[r²SCAN] SnPb₃Se₂S₂ (Pmm2), 2:2 superlattice: volume = 27.8 Å3/atom
[PBEsol] Fe2PtPdSi2 (P4mm): volume = 12.7 Å3/atom
[PBEsol] PdCu₂Ta (Pmmn): volume = 13.7 Å3/atom
[HSE06] VBi₂SbO₈ (I-4), 1:1 superlattice: volume = 13.2 Å3/atom
[r²SCAN] BiBa₂SbO₆ (Cm), 2:2 superlattice: volume = 15.9 Å3/atom; vs experimental value: BiBa2SbO6 (R-3): volume 15.66 Å³/atom (diffraction)
[HSE06] MnCo2Sn (P4/mmm) (remark: doubtful): volume = 14.5 Å3/atom; vs experimental value: MnCo2Sn (Fm-3m): volume 13.57 Å³/atom (diffraction)
[r²SCAN] TlInNd₂ (P4/mmm): volume = 30.1 Å3/atom
[HSE12] CdHgTe2 (P3m1), 1 + 1 superlattice: volume = 35.1 Å3/atom
[PBEsol] RuCoCaSiGe (P4mm), 1:1 superlattice: volume = 16.1 Å3/atom
[rigid-ion Morse (force field)] SnZrSi₂O₈ (I-4), 1:1 superlattice: volume = 10.0 Å3/atom
[PET-OMAD-S (machine-learned potential)] Sc2HfZrN4 (P4/mmm), 1 + 1 superlattice: volume = 11.3 Å3/atom
[PBEsol+U] CsScO2 (R-3m): volume = 15.7 Å3/atom
[r²SCAN] PdNiCo₂Hf₄ (Pmm2), 2:2 superlattice: volume = 16.3 Å3/atom
[PBEsol] Cd₂SrBaSb₄ (P4/nmm), 2:2 superlattice: volume = 29.5 Å3/atom
[r²SCAN] Cr₅Ge (Cmmm): volume = 11.6 Å3/atom
[r²SCAN] AuCdPd₄W₂ (R-3m), 2:2 superlattice: volume = 15.9 Å3/atom
[r²SCAN] Nb2Ti2MoWCo2 (Pma2), 2 + 2 superlattice: volume = 15.0 Å3/atom
[PBEsol] Sr2FeCuO4 (C2/m), 2 + 2 superlattice (remark: not the ground state): volume = 14.8 Å3/atom
[AM05] InAgSeS (R3m), 1:1 superlattice: volume = 20.5 Å3/atom
[r²SCAN] LiCu₃ (Pm-3m): volume = 11.6 Å3/atom
[r²SCAN] In₂Zn₂Ca₂Ba (R-3m): volume = 29.8 Å3/atom
[HSE12] Al₄RuOs (Pmc2₁), 1:1 superlattice: volume = 13.7 Å3/atom
[SevenNet-l3i5 (machine-learned potential)] Ba2MoWO8 (P2/c), 2 + 2 superlattice: volume = 17.6 Å3/atom
[SevenNet-l3i5 (machine-learned potential)] NiLaGe₂ (Cmcm): volume = 19.6 Å3/atom